Computed values

We ran DFT-r2SCAN on Cu2ScS4 in P-3m1 and found that its atomic volume is 18.6 Å³ per atom.
When InVO4 in I41/amd is calculated with DFT-PBEsol, the atomic volume is 12.2 Å³ per atom. Experimentally, InVO4 (Cmcm) has a volume of 13.53 Å³/atom (diffraction).
We ran r2SCAN+rVV10 on Os2LaGe2 in I4/mmm and found that its atomic volume is 18.7 Å³ per atom.
When BiLi5O5 in P-1 is calculated with DFT-r2SCAN, the atomic volume is 10.5 Å³ per atom. Measurements on BiLi5O5 (Cm) find a volume of 10.52 Å³/atom (diffraction).
We ran r2SCAN+rVV10 on SnNa3Sb2 in Cmmm and found that its atomic volume is 25.2 Å³ per atom.
We ran DFT-r2SCAN on SnAu2 in Cmcm and found that its atomic volume is 21.0 Å³ per atom.
We ran r2SCAN+rVV10 on triclinic Mg2B2O5 and found that its atomic volume is 9.4 Å³ per atom. Measurements on Mg2B2O5 (P-1) find a volume of 9.52 Å³/atom (296 K, diffraction).
When AuPt in P63/mmc is calculated with DFT-PBEsol, the atomic volume is 16.0 Å³ per atom.